| Crystal | Space group | System | observed | Method | Remark | Result |
|---|---|---|---|---|---|---|
| ZrPt6Si4 | P-6m2 | on the lattice of ZrNi6Si4 | - | MACE-MPA-0 (machine-learned potential) | - | softest optical mode frequency at q = 0 (negative if unstable) 62.43 cm⁻¹ |
| As4Se3 | #166 | at 1.5 GPa | - | vdW-DF3-opt1 | - | softest optical mode frequency at q = 0 (negative if unstable) 44.73 cm⁻¹ |
| RhTi2 | #139 | -2% uniaxial strain along [001] | - | HSE06 | - | volume per atom 14.9 Å³ per atom |
| ordered TaSi0.5Ge1.5 | #156 | - | - | PBEsol | - | volume per atom 22.3 Å³ per atom |
| CuHfInPd | #216 | - | - | r2SCAN | - | unit-cell parameter a 6.457 angstrom; theoretical density 11.43 g/cc; mean NN distance 2.796 angstrom; shortest In–neighbor distance in the first coordination shell 2.796 angstrom; longest In bond length in the first coordination shell 2.796 angstrom |
| CaMgO6WZn | #146 | - | - | HSE06 | - | formation energy -2.38 eV per atom |
| Au2In7Sn | #1 | - | - | r2SCAN | - | theoretical density 8.759 g/cc; mean NN distance 2.846 angstrom; unit-cell parameter a 6.291 angstrom; lattice parameter b 6.436 angstrom; cell length c 6.907 angstrom; average nearest-neighbor distance around Sn (CN = 4) 2.984 angstrom |
| AlAsInP | #26 | - | - | B3PW91 | - | calculated energy gap 2.26 eV |
| BaO6PtS | #149 | - | - | DD-r²SCANH | - | calculated Eg^dir 4.670 eV |
| Au3BaIn | #107 | - | - | HSE06 | - | volume per atom 25.9 Å³ per atom |
| Ta2GeP | Pc | - | - | MACE-MPA-0 (machine-learned potential) | doubtful: the cell and its end members may not have kept one structure | E_mix (ref. TaGe and TaP, both I41md) 43.52 meV per atom |
| AgTa3 | #65 | - | - | TM | - | volume per atom 17.6 Å³ per atom |
| ordered Al0.25Ga0.75O | #5 | - | - | PBEsol | - | formation energy -1.80 eV per atom |
| GaO | #44 | - | - | BLYP | - | calculated energy gap 1.54 eV |
| Sr2CaBN3 | P4/mmm | - | - | LDA | - | formation energy -1.49 eV per atom |
| CNNbTa | #51 | - | - | r2SCAN | - | formation energy -0.95 eV per atom |
| TaNbNi | Ima2 | - | - | MS-PBEl | - | electronic DOS in a window of about ±0.4 eV centered on the Fermi energy 0.953 states/eV per atom; E_mix (ref. Ta2Ni and Nb2Ni, both I4/mcm) 0.060 meV per atom |
| Cd2SnPbGe2P2As2 | P1 | -1.6% biaxial strain in the (100) plane | - | r2SCAN | - | softest optical mode frequency at q = 0 (negative if unstable) 35.12 cm⁻¹ |
| EuFLiS | #129 | - | - | PBEsol | without LO-TO splitting | ω_max(Γ) 449 cm⁻¹ |
| GaAl3PAs3 | Amm2 | +1.5% biaxial strain in the (001) plane | - | r2SCAN | - | unit-cell parameter a 4.036 angstrom; lattice parameter b 8.071 angstrom; cell length c 11.08 angstrom; theoretical density 3.740 g/cc; mean NN distance 2.428 angstrom; shortest As–neighbor distance in the first coordination shell 2.449 angstrom |
| Cs4H4S3Te | #8 | - | - | r2SCAN | - | θD from the mean sound velocity 130.2 K |
| Fe5Hf | #216 | - | - | r²SCAN+SOC | - | electronic DOS in a window of about ±0.2 eV centered on the Fermi energy 0.379 states/eV per atom; maximum spin magnetic moment on a single atom 3.054 μB; maximum absolute local orbital moment 0.045 μB |
| Na3SbS4 | I-43m | - | Na3SbS4 (P-421c): volume 23.39 Å³/atom (diffraction) | r²SCAN+D4 | - | volume per atom 22.6 Å³ per atom |
| delafossite LaCuO2 | R-3m | +1.2% biaxial strain in the (0001) plane | unstrained LaCuO2 (R-3m): volume 18.10 Å³/atom (diffraction) | r2SCAN | - | volume per atom 18.4 Å³ per atom |